First-principles data

r2SCAN predicts that orthorhombic ordered In<sub>0.8</sub>Ga<sub>0.2</sub>As (No. 44) (uniaxial strain ∥ [100]: -2%) (remark: without LO-TO splitting) has a highest Γ-point phonon frequency of 248 1/cm. In the lab, unstrained In0.8Ga0.2As (alloy, F-43m) shows a highest zone-centre phonon of 250 cm⁻¹ (far-infrared reflectivity).
r2SCAN predicts that SiGe4C (P3m1) (at 4.5 GPa) (remark: without LO-TO splitting) has a highest Γ-point phonon frequency of 669 1/cm.